DFT results

tetragonal ZrNi6Al [P4/mmm, #123], under 4 GPa
functional: AM05
volume: 11 Å³ per atom

tetragonal HfTiCu [I4mm, #107]
functional: r²SCAN+SOC
volume: 17 Å³ per atom

La2MgScNi4Ga4 [C2/m]
functional: DFT-HSE06
volume: 18 Å³ per atom

monoclinic Si (elemental silicon) [P21/m, #11], under 8 GPa
functional: GFN1-xTB (tight binding)
volume: 21 Å³ per atom
measured: Si (Fd-3m) at ambient pressure: volume = 20.02 Å³/atom (diffraction)

BeHgS2 [P-4m2]
functional: PET-MAD-S 1.6 (machine-learned potential)
volume: 20 Å³ per atom

GaAl3AsSb3 [R3m], +1.5% uniaxial strain along [1-100]
functional: PET-OMat-S+D3(BJ) (machine-learned potential)
volume: 28 Å³ per atom

trigonal Na2ThSb2 [P-3m1, #164]
functional: DFT-r2SCAN
volume: 32 Å³ per atom

orthorhombic Y3GaO6 [Cmc21, #36]
functional: DFT-HSE06
volume: 13 Å³ per atom

cubic Hf3GeO8 [P-43m, #215]
functional: DFT (LDA)
volume: 10 Å³ per atom

orthorhombic Cs2PbSb2 [Ibam, #72]
functional: DFT-HSE06
volume: 50 Å³ per atom

Nb3Rh2Pt [P4/mmm]
functional: SevenNet-0 (machine-learned potential)
volume: 16 Å³ per atom

tetragonal AgCu2AsTe4 [I-42m, #121]
functional: HSE03
volume: 28 Å³ per atom

orthorhombic Al2Co3RhNi2 [Fmmm, #69]
functional: DFT-r2SCAN
remark: doubtful: the cell isn't fully relaxed
volume: 12 Å³ per atom

tetragonal MgRh2NiC [P4/mmm, #123], -0.8% (110) biaxial strain
functional: DFT-PBEsol
volume: 12 Å³ per atom

triclinic ZnIn3PTe3Se [P1, #1]
functional: DFT-PBEsol
volume: 30 Å³ per atom

tetragonal CdSiN2 [I-42d, #122], under 6 GPa
functional: DFT-PBEsol
volume: 11 Å³ per atom